Simulation summary

Sb₂POI (space group P4/nmm, no. 129) | DFT (r2SCAN) (remark: doubtful: it includes the strain energy of another functional's geometry) | formation energy per atom: -0.5 eV per atom
GaScN₂ (space group P4/mmm, no. 123), under biaxial strain of +1.5% in the (001) plane | DFT (PBEsol) | volume per atom: 11 Å³ per atom
Ge2Sb2Te5 (space group Cm), -3% uniaxial strain along [001] | DFT (r2SCAN) | distance from Te to its farthest first-shell neighbor: 3.437 Å | average lateral strain: 0.723 %
SnSi₁₁ (space group C222, no. 21), under biaxial strain of +0.75% in the (001) plane | DFT (r2SCAN) | distance from Sn to its farthest first-shell neighbor: 2.824 Å | out-of-plane strain normal to (001): -0.503 %
Zn₄CdS₅ (space group R3m, no. 160) | SevenNet-0 (machine-learned potential) | formation energy per atom: -0.8 eV per atom
rock-salt InN (space group Fm-3m) | MACE-MPA-0 (machine-learned potential) | volume per atom: 13 Å³ per atom [measured: InN (P63mc): volume 15.39 Å³/atom (diffraction)]
Ge₅Si₉ (space group C2, no. 5), under biaxial strain of +1.6% in the (001) plane | MACE-MPA-0 (machine-learned potential) | strain-induced change in total energy: 4.802 meV atom⁻¹ | average in-plane stress (σxx + σyy)/2 (tensile > 0): 2.224 GPa
AlN (space group F-43m), +0.75% biaxial strain in the (111) plane | DFT (PBEsol) | total (electronic + ionic) dielectric constant: 9 [measured: AlN (F-43m): static permittivity 8.07 (film, from the ellipsometric dielectric function)]
SrAgAs (space group P63/mmc) | DFT (r2SCAN) (remark: doubtful: so small a gap may close between the k-points) | computed band gap: 0.1 eV
Rh₆ScC₂Se₂ (space group Pm, no. 6), under biaxial strain of +1% in the (010) plane | DFT (PBEsol) | density of electronic states g(E) within roughly 0.4 eV on either side of the Fermi level: 0.608 states/eV per atom | strain-induced change in total energy: 1.045 meV atom⁻¹ | average in-plane stress (σxx + σyy)/2 (tensile > 0): 1.448 GPa
Ta₂ScYO₈ (space group Cm, no. 8) | DFT (r2SCAN) (remark: doubtful) | directional harmonic mean hole mass ⟨1/mh*⟩⁻¹: 2.758 m_e
Sn₃SiGe₂N₆ (space group C2/m, no. 12) | DFT-LDA | density of electronic states g(E) within roughly 0.4 eV on either side of the Fermi level: 0.120 states/eV per atom
Cd₃PbSe₂Te₂ (space group Cm, no. 8) | DFT (PBEsol) | volume per atom: 32 Å³ per atom
Zn₇MgO₈ (space group Pm, no. 6), -1.5% strain applied along the [001] axis | DFT (PBE) | computed band gap: 1.0 eV
Al₅Cu₂Ni (space group Pmm2, no. 25), cell parameters taken from NiAg₂Al₅ | DFT (PBEsol) | density of electronic states g(E) within roughly 0.2 eV on either side of the Fermi level: 0.384 states/eV per atom
SnO2 (space group C2/c) | HSE06@PBE | computed minimum direct band gap: 2.256 eV [measured: SnO2 (P42/mnm): band gap 3.6 eV (bulk)]